Computed values

L12 Fe3Ni (Pm-3m) / DFT (r2SCAN) (remark: doubtful) / average volume per atom 11.6 Å³/atom
In2AuBi (F-43m) / DFT-PBE / average volume per atom 26.0 Å³/atom
niobium iron antimonide (F-43m) / DFT-PBE / average volume per atom 17.6 Å³/atom
ordered Ta3Ge0.5Si0.5 (Pm-3), +2% biaxial strain in the (001) plane / MACE-MPA-0 (machine-learned potential) / average volume per atom 16.9 Å³/atom
Pt3NiGeSi3 (Pm), at 7.5 GPa / PET-OMat-S (machine-learned potential) / average volume per atom 14.3 Å³/atom
Pb2ZnSTe2 (P3m1) / DFT-PBE / average volume per atom 36.1 Å³/atom
IrPt2NiSi4 (Pm), +3% biaxial strain in the (100) plane / PET-OMat-S (machine-learned potential) / average volume per atom 15.0 Å³/atom
ordered Sn0.25Ge0.75 (P3m1) / PET-OMat-S (machine-learned potential) / average volume per atom 27.0 Å³/atom
Cd4ZnS3Se2 (R3m), +0.8% biaxial strain in the (0001) plane / Stillinger-Weber (force field) / average volume per atom 25.1 Å³/atom
ZrSSe (P3m1) / MACE-MPA-0+D3(BJ) (machine-learned potential) / average volume per atom 23.4 Å³/atom
h-boron nitride (P6_3/mmc) / r2SCAN+rVV10 / average volume per atom 8.9 Å³/atom; vs experimental value: volume = 9.04 Å³/atom (diffraction)
ordered Ge0.25Si0.75C (P3m1) / DFT-PBE / average volume per atom 11.2 Å³/atom
ordered Sn0.4375Ge0.125Si0.4375 (P3m1), at 3 GPa / DFT-PBEsol / average volume per atom 25.0 Å³/atom
AlB3N4 (Pmm2), at 3 GPa / GFN1-xTB (tight binding) / average volume per atom 9.9 Å³/atom
Ta3Sn (Pm-3n) / DFT (r2SCAN) / average volume per atom 18.6 Å³/atom; vs experimental value: volume = 18.36 Å³/atom (diffraction)
ordered Hf0.25Zr0.75O2 (P-4m2), -3% uniaxial strain along [001] / PET-MAD-S 1.6 (machine-learned potential) / average volume per atom 11.0 Å³/atom
CrAs (P63/mmc) / DFT (r2SCAN) / average volume per atom 17.0 Å³/atom; vs experimental value: CrAs (Pnma): volume = 15.57 Å³/atom (diffraction)
Co3PtGeSi3 (R3), +1.2% biaxial strain in the (0001) plane / PET-MAD-S 1.6 (machine-learned potential) / average volume per atom 12.0 Å³/atom
Sr2CdSn3O9 (P4/mmm), at 4.5 GPa / DFT-PBEsol / average volume per atom 12.9 Å³/atom
MgZnO2 (P-3m1) / DFT (r2SCAN) / average volume per atom 9.5 Å³/atom
ScIn2GaO6 (R3) / MACE-MPA-0+D3(BJ) (machine-learned potential) / average volume per atom 11.9 Å³/atom
hexagonal GdCu5, +2% uniaxial strain along [11-20] / DFT-PBEsol / average volume per atom 14.6 Å³/atom; vs experimental value: unstrained GdCu5 (P6/mmm): volume = 15.02 Å³/atom (diffraction)
TlInNP (R3m), at 3 GPa / PET-MAD-S 1.6 (machine-learned potential) / average volume per atom 20.4 Å³/atom
InAl3C3 (P-6m2), +1.5% uniaxial strain along [1-100] / MACE-MPA-0 (machine-learned potential) / average volume per atom 13.7 Å³/atom
TlAlAs2 (P4/mmm) / DFT-PBEsol / average volume per atom 21.2 Å³/atom
NaCl-type sodium iodide, +0.5% biaxial strain in the (111) plane / AM05 / average volume per atom 34.4 Å³/atom; vs experimental value: unstrained NaI (Fm-3m): volume = 33.90 Å³/atom (diffraction)
ordered CdS0.6Se0.2Te0.2 (R3m) / PET-OMat-S (machine-learned potential) / average volume per atom 28.8 Å³/atom
In2PAs (P3m1), +1% biaxial strain in the (0001) plane / GFN1-xTB (tight binding) / average volume per atom 27.6 Å³/atom
fcc tin / GFN1-xTB (tight binding) / average volume per atom 20.1 Å³/atom; vs experimental value: Sn (I41/amd): volume = 27.05 Å³/atom (diffraction)
ordered Sn0.2Si0.8C (I-4), at 6 GPa / PET-OMat-S (machine-learned potential) / average volume per atom 11.1 Å³/atom
FeCo7 (P-6m2), +0.8% biaxial strain in the (0001) plane / MEAM (force field) / average volume per atom 11.3 Å³/atom
Ge5C7 (Cm) / DFT (r2SCAN) / average volume per atom 12.3 Å³/atom